Benchmark for Tl2Te3 (Cc)

### Density
| source | value | notes |
|---|---|---|
| expt. | 7.988 g/cm³ | monoclinic, X-ray density, X-ray diffraction |
| r²SCAN | 7.18 g/cm³ | calculated |
| r2SCAN+rVV10 | 7.53 g/cm³ | calculated |

### Volume
| source | value | notes |
|---|---|---|
| expt. | 32.91 Å³/atom | diffraction |
| vdW-DF3-opt2 | 34.63 Å³/atom | calculated |
| DFT-LDA | 31.92 Å³/atom | calculated |
| HSE06+D3 | 32.65 Å³/atom | calculated |
| PBE0 | 37.22 Å³/atom | calculated |
| HSE | 36.52 Å³/atom | calculated |
| GGA-PBEsol | 33.37 Å³/atom | calculated |
| r²SCAN | 36.59 Å³/atom | calculated |
| HSEsol | 34.2 Å³/atom | calculated |
| vdW-DF-cx | 33.65 Å³/atom | calculated |
| GGA-PBE | 37.2 Å³/atom | calculated |
| AM05 | 34.48 Å³/atom | calculated |
| LAK | 41.8 Å³/atom | calculated |
| SCAN | 35.46 Å³/atom | calculated |
| optB88-vdW | 36.05 Å³/atom | calculated |